Hf1 S4 Sn1 (P3m1)
functional: rVV10
directionally averaged hole effective mass (harmonic mean): 0.859 m₀

Cd3HgZnSe5 (Cc)
functional: DFT (PBEsol)
remark: doubtful: the gap is so narrow that the bands may be inverted
directionally averaged hole effective mass (harmonic mean): 0.081 m₀

MnGa2O4 (Fd-3m)
functional: DFT (PBE)
remark: not the ground state; doubtful
directionally averaged hole effective mass (harmonic mean): 0.910 m₀

NaLaZr2O6 (Fm-3m)
functional: DFT (PBEsol)
remark: doubtful
directionally averaged hole effective mass (harmonic mean): 1.390 m₀

B3N2P (Cm), -1.2% uniaxial strain along [010]
functional: DFT-LDA
remark: doubtful
directionally averaged hole effective mass (harmonic mean): 0.420 m₀

Al1 Ga1 O3 (Cm), biaxially strained by -1% in the (010) plane
functional: DFT-LDA
directionally averaged hole effective mass (harmonic mean): 3.917 m₀

O5 Sn1 W1 (Pm)
functional: DFT (PBE)
directionally averaged hole effective mass (harmonic mean): 2.181 m₀

titanium dioxide (Pca21), same cell size and shape as HfO2
functional: DFT (PBEsol)
directionally averaged hole effective mass (harmonic mean): 1.411 m₀
measured: unstrained TiO2 (anatase, I41/amd): hole mass = 0.8 m_e

ordered InSe0.75S0.25 (P3m1)
functional: DFT-LDA
remark: doubtful: the gap is so narrow that the bands may be inverted
directionally averaged hole effective mass (harmonic mean): 0.110 m₀

Mo1 S2 Se2 W1 (Pm)
functional: PBE+D3(BJ)
directionally averaged hole effective mass (harmonic mean): 0.761 m₀

silver plumbite (C2/c)
functional: r2SCAN meta-GGA
remark: doubtful
directionally averaged hole effective mass (harmonic mean): 1.031 m₀

MgZnSe2 (P3m1)
functional: SCAN
directionally averaged hole effective mass (harmonic mean): 0.399 m₀

delafossite copper tantalum nitride
functional: LDA+U
directionally averaged hole effective mass (harmonic mean): 0.304 m₀

cubic BAs (F-43m)
functional: DFT (PBE)
directionally averaged hole effective mass (harmonic mean): 0.231 m₀

cubic CsPbBr3 (Pm-3m)
functional: vdW-DF-cx
directionally averaged hole effective mass (harmonic mean): 0.151 m₀
measured: CsPbBr3 (Pnma): hole mass = 0.24 m_e (single crystal, angle-resolved photoelectron spectroscopy)

vacancy-ordered double perovskite cesium hafnium chloride
functional: DFT (PBE)
remark: doubtful
directionally averaged hole effective mass (harmonic mean): 2.452 m₀

GeSe, sheet, +0.8% uniaxial strain in its plane, at right angles to a shortest lattice vector
functional: DFT (PBE)
remark: doubtful
directionally averaged hole effective mass (harmonic mean): 1.760 m₀

cubic SrSnO3 (Pm-3m), +2% uniaxial strain along [111]
functional: DFT-LDA
remark: doubtful
directionally averaged hole effective mass (harmonic mean): 1.013 m₀

Ga6AlP2As5 (R3m), +2% uniaxial strain along [0001]
functional: r2SCAN meta-GGA
directionally averaged hole effective mass (harmonic mean): 0.178 m₀
elastic strain energy: 3.912 meV atom⁻¹
uniaxial stress (tension positive): 2.911 GPa

InAlO3 (P63/mmc)
functional: DFT (PBEsol)
directionally averaged hole effective mass (harmonic mean): 1.432 m₀

disilicon dinitride oxide (Imm2)
functional: r2SCAN meta-GGA
remark: doubtful
directionally averaged hole effective mass (harmonic mean): 2.233 m₀

hexagonal lanthanum oxide (P-3m1), biaxially strained by +0.75% in the (10-10) plane
functional: r2SCAN+D4
remark: doubtful
directionally averaged hole effective mass (harmonic mean): 1.618 m₀

ordered Hf0.5Zr0.5O2 (P-4m2), -1% [100] uniaxial strain
functional: DFT (PBE)
remark: doubtful
directionally averaged hole effective mass (harmonic mean): 1.253 m₀

tin dioxide (P3121), ε_biax = +1% in the (10-10) plane, all other strains zero
functional: DFT (PBE)
remark: doubtful
directionally averaged hole effective mass (harmonic mean): 4.253 m₀